Calculated properties

According to MACE-MPA-0 (machine-learned potential), Nb2CoTa5 [Imm2, no. 44] (remark: without LO-TO splitting) has a top optical phonon of 201 cm-1.
According to DFT-LDA, Hf2TaSe4Te2 [C2/m, no. 12] has a density of states within about 0.2 eV of the Fermi level of 0.395 states/eV per atom.
According to MS0, C12H12S4 [P2_1/c, no. 14] (at a pressure of 0.5 GPa) has a computed band gap of 1.90 eV.
At the r2SCAN+rVV10 level, YIr2Ge2 [P4/nmm] shows a computed band gap of 0.00 eV.
At the DD-PBE0 level, C5H13Cl3N2Zn [P2_1, no. 4] shows a computed smallest direct gap of 8.749 eV.
At the DFT (PBEsol) level, Hg3TeSe2 [Cmc2_1, no. 36] (-3% uniaxial strain parallel to [001]) shows an energy relative to the unstrained cell of 5.064 meV/atom and a uniaxial stress, positive in tension of -1.693 GPa.
According to DFT (PBEsol), MgCd4Se5 [I-4, no. 82] has a computed smallest direct gap of 0.883 eV.
According to HSE06+D3(BJ), C28H32CdO9 [C2] (at 1.5 GPa) has a computed band gap of 3.65 eV.
According to DFT-LDA, Ca2RuIrO6 [C2/m, no. 12] has a net moment of 0.00 μB/atom.
According to DFT (PBEsol), La2Ni2SnSiN2 [P4mm] has a density of states within about 0.2 eV of the Fermi level of 0.468 states/eV per atom, a shear modulus (Hill average) of 54.57 GPa, a Young's modulus (Hill average) of 143.6 GPa, an elastic constant C11 of 165.3 GPa, an elastic constant C12 of 110.5 GPa and an elastic constant C13 of 97.56 GPa.
At the HSEsol level, TiZrCr [Imma, no. 74] shows a volume of 16.3 Å³/atom.
At the optPBE-vdW level, LiAg4 [Immm, no. 71] shows a density of states within about 0.2 eV of the Fermi level of 0.270 states/eV per atom.
According to HSE06 hybrid DFT, NaCaLaBr6 [P3, no. 143] (at the lattice parameters of NaPbLaBr6) has a computed band gap of 5.14 eV.
At the DFT (PBEsol) level, Cs2PbBr4 [C2/m, no. 12] (remark: doubtful) shows a hole mass (harmonic mean over directions) of 1.819 m_e.
At the DFT (PBEsol) level, NbV2Pb6 [C222, no. 21] shows a volume of 22.3 Å³/atom.
At the r2SCANh level, Ag2HfSO6 [Fm-3m, no. 225] shows a computed smallest direct gap of 3.950 eV.
According to HSE06 hybrid DFT, MnGe [P213] (remark: doubtful: it includes the strain energy of another functional's geometry) has an energy of formation of 0.27 eV/atom.
At the PBEsol+DMFT level, Fe2Pt2PdNi2 [C2/m, no. 12] (uniaxial strain ∥ [001]: +1%, transverse dimensions constant) shows a largest lasting moment of a d shell in the paramagnet of 2.600 μB and a largest instantaneous moment of a d shell of 2.822 μB.
According to HSE06 hybrid DFT, RuGaCl6 [R-3, no. 148] (-1.5% (0001) biaxial strain) has a strain normal to the (0001) plane of 0.994 %.
At the DFT-LDA level, K2NiF4-type Ca2GeO4 (+1.5% (001) biaxial strain) shows a volume of 11.6 Å³/atom. When unstrained Ca2GeO4 (Pnma) is measured, the volume is 14.46 Å³/atom (295 K, diffraction).
According to r2SCAN+D3(BJ), Ti3S2Te4 [P3m1, no. 156] has a volume of 24.5 Å³/atom.
According to MACE-MPA-0 (machine-learned potential), Li2BaSiO4 [I-42m, no. 121] has an energy of formation of -2.72 eV/atom.
According to HSE06 hybrid DFT, Ba2WO5 [Pnma, no. 62] (+1.5% (001) biaxial strain) has a longest distance from Ba to its first shell of neighbours of 3.115 Å and a strain normal to the (001) plane of -1.137 %.
At the rVV10 level, C7H3F2As [P2_1/m, no. 11] shows a volume of 13.1 Å³/atom.
At the r2SCAN+rVV10 level, CSe2 [Cmce] shows an energy relative to the Pbcn structure of -11.33 meV/atom.
At the r2SCAN meta-GGA level, Ni5Au2Sb [I4/mmm, no. 139] (at the lattice parameters of Ni5Mn2Sb) shows a density of states within about 0.2 eV of the Fermi level of 0.708 states/eV per atom, a shear modulus (Hill average) of 81.87 GPa, a Young's modulus (Hill average) of 223.8 GPa, an elastic constant C11 of 368.7 GPa, an elastic constant C12 of 263.7 GPa and an elastic constant C13 of 236.8 GPa.
At the r2SCAN meta-GGA level, TaSiC2 [P-4m2] (on the lattice of TiSiC2) shows a mean distance to the nearest neighbour of 1.933 Å and a mean distance from the Ta site to its 4 nearest neighbours of 2.048 Å.
At the HSE06+BSE level, Li2TaBiO6 [R3, no. 146] shows a median energy of the optical transitions of 6.101 eV.
According to r2SCAN+D3(BJ), AlTe2 [P-1, no. 2] has a bulk modulus of 18 GPa.
At the PET-OMAD-S (machine-learned potential) level, BaRu2SbP [I4mm, no. 107] shows an energy of formation of -0.68 eV/atom.
At the rVV10 level, C7H3F2N [P2_1/m, no. 11] (at a pressure of 1 GPa) (remark: doubtful) shows a hole mass (harmonic mean over directions) of 2.699 m_e.
At the HSE12s level, Sb4SSe5 [C2/m] (-3.6% biaxial strain in the (001) plane) shows a computed band gap of 0.00 eV.